First-principles data

* hexagonal calcium palladium copper phosphide Ca$_2$PdCuP$_2$ (P$\bar{6}$m2): SCAN density of electronic states g(E) within roughly 0.2 eV on either side of the Fermi level 0.209 states/eV per atom
* trigonal Nb-Cr-Mo compound Nb$_2$Cr$_3$Mo$_4$ (P$\bar{3}$m1): MACE-MPA-0 (machine-learned potential) cell volume per atom 15.0 A^3/atom
* monoclinic C$_7$H$_7$NO$_2$S$_4$ (P2$_1$/c), external pressure of 1 GPa: HSE06+D3 lattice parameter a 6.116 Å, lattice constant b 3.967 Å, cell parameter along the c axis 39.79 Å, calculated density 1.826 g/cc, mean nearest-neighbour (NN) spacing 1.255 Å, d$_{min}$(S–first shell) 1.708 Å [experiment: C7H7NO2S4 (P21/c): a = 6.239, b = 3.993, c = 40.372 Å (100 K, synchrotron powder X-ray diffraction, on the paper's own axes)]
* cubic strontium scandium copper oxide Sr$_2$ScCuO$_6$ (Fm$\bar{3}$m), at the lattice parameters of Sr$_2$ScAuO$_6$: LAK calculated E$_g$ 0.00 eV